According to DFT (LDA), a freestanding sheet of MnBi2Se2Te2 in R3m, No. 160 (number of layers: 1) (remark: doubtful) has an ionisation energy of 4.74 eV. According to WC, a freestanding sheet of alpha-lead monoxide in P4/nmm, No. 129 (3-layer-thick film) has an ionisation energy of 3.96 eV. At the DFT (LDA) level, the (100) face of GeSc2Se2Te2 in Imm2, No. 44 (8.3 Å thick film) shows an ionisation energy of 4.67 eV. According to DFT-PBE, the (100) face of Ga2AlSb3 in Imm2, No. 44 (6.6 Å thick film) has an ionisation energy of 4.69 eV. According to HSE06@PBE, the (11-20) face of GaAl2PAs2 in P3m1, No. 156 (4.0 Å thick film) has an ionisation energy of 6.04 eV. According to PBE+D4, the (11-20) face of InGaAlAs3 in P3m1, No. 156 (8.2 Å thick film) has an ionisation energy of 5.06 eV. At the DFT-PBE level, the (11-20) face of ordered HgS0.2Se0.4Te0.4 in R3m, No. 160 (4.4 Å thick film) shows an ionisation energy of 5.13 eV. According to DFT-r2SCAN, the (11-20) face of ordered Mg0.5Zn0.5S0.5Se0.5 in P3m1, No. 156 (4.0 Å thick film) has an ionisation energy of 6.52 eV. According to DFT-PBEsol, the (010) face of monoclinic lanthanum niobate (17.1 Å thick film) has an ionisation energy of 6.90 eV. At the DFT-PBE level, the (001) face of ST12 germanium (7.2 Å slab, dangling bonds saturated with H) shows an ionisation energy of 5.19 eV. At the LDA+U level, a freestanding sheet of chromium(III) oxychloride in Pmmn, No. 59 (number of layers: 1) shows an ionisation energy of 6.90 eV. At the DFT-PBE level, the (11-20) face of MgZnPI in P3m1, No. 156 (6.4 Å thick film) shows an ionisation energy of 5.19 eV. At the optB88-vdW level, a sheet of alpha-SnO in P4/nmm (1 layer) shows an ionisation energy of 5.23 eV. In experiments on SnO (P4/nmm), the ionisation energy is 4.65 eV (film, p-type, measured in air, photoelectron spectroscopy in air). At the HSE06@PBE level, the (100) face of ordered PbS0.5Se0.5 in Pmmn, No. 59 (8.6 Å thick film) shows an ionisation energy of 5.13 eV. According to DFT (LDA), the (100) surface of In3AsSb2 in I-4m2 (9.1 Å film) has an ionisation energy of 4.79 eV. At the HSE06@PBE level, the (11-20) surface of Zn2PI in P3m1 (8.1 Å film) shows an ionisation energy of 5.94 eV. At the HSE06@PBE level, a sheet of ZrMo2O8 in P-3m1 (1 layer) shows an ionisation energy of 9.99 eV. At the revPBE level, a freestanding sheet of WMoS3O (remark: doubtful) shows an ionisation energy of 5.65 eV. According to DFT-HSE06, the (100) face of hafnium orthosilicate in P-421m, No. 113 (9.0 Å thick film) has an ionisation energy of 8.57 eV. According to AM05, the (100) face of ordered InSe0.5S0.5 in Pmn21, No. 31 (8.1 Å thick film) has an ionisation energy of 5.39 eV. According to DFT-r2SCAN, the (11-20) face of Ge2Si3C3Sn2 in R3m, No. 160 (7.3 Å thick film) has an ionisation energy of 4.62 eV. At the DFT-PBEsol level, the (10-10) surface of wurtzite InN in P63mc (9.2 Å film) shows an ionisation energy of 5.19 eV. At the DFT-PBEsol level, the (11-20) face of ordered Si0.5Ge0.25Sn0.25 in P3m1, No. 156 (6.1 Å slab, dangling bonds saturated with H) shows an ionisation energy of 5.04 eV. According to DFT (LDA), a freestanding sheet of rhombohedral molybdenum disulphide (3-layer-thick film) (remark: doubtful) has an ionisation energy of 5.16 eV. Experimentally, MoS2 (2H monolayer, P63/mmc) has an ionisation energy of 6.02 eV (monolayer, UPS). At the DFT-PBE level, the (100) surface of GeSi5 in Imm2 (7.8 Å film, hydrogen-capped) shows an ionisation energy of 4.58 eV. At the PBE+D3 level, a freestanding sheet of bismuth(III) telluride in R-3m, No. 166 (number of layers: 1) shows an ionisation energy of 5.31 eV. Experiment gives Bi2Te3 (R-3m) an ionisation energy of 5.3 eV (photoemission threshold). According to DFT (LDA), the (11-20) face of CuPt-ordered In0.5Ga0.5Sb in R3m, No. 160 (4.4 Å thick film) has an ionisation energy of 5.01 eV. According to HSEsol, the (001) surface of rock-salt ZnO in Fm-3m (4.3 Å film) has an ionisation energy of 6.25 eV. In the lab, ZnO (P63mc) shows an ionisation energy of 7.47 eV. At the HSE06@PBE level, the (100) surface of ZrO2 in Pca21 (10.6 Å film) shows an ionisation energy of 8.32 eV. At the DFT-PBEsol level, the (11-20) face of ordered In0.2Al0.8P in R3m, No. 160 (7.8 Å thick film) shows an ionisation energy of 5.66 eV. At the HSE06@PBE level, Se-site S (next to 3 Sb) in a sheet of Bi2Sb4Se6Te3 (site fraction 1/12) (remark: doubtful) shows an ionisation energy of 5.94 eV. At the DFT-PBEsol level, the (100) face of InGaTe5 in I-4, No. 82 (11.9 Å thick film) shows an ionisation energy of 5.35 eV.